Calculated properties

Compound & Symmetry & Theory & Volume [Å³/atom] & measured \\
\hline
GdCu2MnO6 & C2/m & r2SCAN & 11.9 & - \\
LiLaTiO4 & P4/nmm & r2SCAN & 12.3 & volume = 12.28 Å³/atom (diffraction) \\
TiCo2Zn & Fm-3m & PBE & 12.2 & - \\
orthorhombic LuScNi$_2$ & Pmmn & r2SCAN & 17.3 & - \\
trigonal Sr$_2$CuH$_6$ & P-3m1 & r2SCAN & 11.1 & - \\
tetragonal NdScSb & I4/mmm & PBE & 27.6 & - \\
hexagonal SbCl$_5$ & P6$_3$/mmc & HSEsol & 34.8 & volume = 32.43 Å³/atom (diffraction) \\
orthorhombic TbNbO$_4$ & Cmcm & r2SCAN & 16.4 & TbNbO4 (C2/c): volume = 12.99 Å³/atom (296 K, diffraction) \\
orthorhombic CsZnNiF$_6$ & Imma & r2SCAN & 14.8 & - \\
orthorhombic Fe$_3$Co$_8$Ga & Immm & PBE & 11.4 & - \\
monoclinic AuIrF$_8$ & C2/m & PBE & 17.8 & - \\
CeCo₂Ni & No. 166 & r2SCAN & 14.5 & - \\